Calculated properties

- VWSe2Te2 (space group P-6m2), lattice fixed to that of TaWSe2Te2: GGA-PBE mean density of states in a window of roughly ±0.2 eV centred on EF 0.315 states/eV per atom, spin polarization near the Fermi level -13.81 %, highest spin magnetic moment among all atomic sites 1.306 Bohr magnetons
- Mg4CdZnO6 (space group P2/m), P = 4 GPa: DFT-LDA (remark: doubtful: the cell isn't fully relaxed) theoretical minimum direct energy gap 2.607 eV
- tetragonal strontium titanium trioxide: GGA-PBEsol unit cell dimension a 5.487 Å, lattice parameter c 7.809 Å, crystal density 5.184 g/cm3, mean nearest-neighbour (NN) spacing 2.084 Å, shortest center-to-vertex distance in the O coordination polyhedron 1.949 Å, longest O–neighbour distance in the first coordination sphere 1.952 Å; vs measured: a = 5.507, c = 7.796 Å (50 K); SrTiO3 (perovskite, Pm-3m): density 5.12 g/cm³ (from unit-cell volume)
- AgAuO (space group Cmme), +2.4% uniaxial strain along [100], other dimensions held: PBE0@PBE theoretical minimum direct energy gap 2.440 eV
- TaTiMo2 (space group P2/m): PET-MAD-S 1.6 (machine-learned potential) lowest zone-center optical phonon frequency (negative if imaginary) 125.2 cm⁻¹
- thallium bismuth disulfide (space group R-3m), lattice fixed to that of TlInS2: GGA-PBEsol mean nearest-neighbour (NN) spacing 2.822 Å, avg. NN distance at the Bi site (6 neighbors) 2.763 Å
- Cs3Bi (space group Fm-3m): GGA-PBEsol shear modulus (VRH average) 5.04 GPa, isotropic Young's modulus in the Voigt–Reuss–Hill (VRH) scheme 13.02 GPa, elastic constant C11 12.62 GPa, elastic constant C12 9.34 GPa, elastic constant C44 10.21 GPa
- PbI2, sheet: DFT-LDA enthalpy of formation -0.9 eV atom⁻¹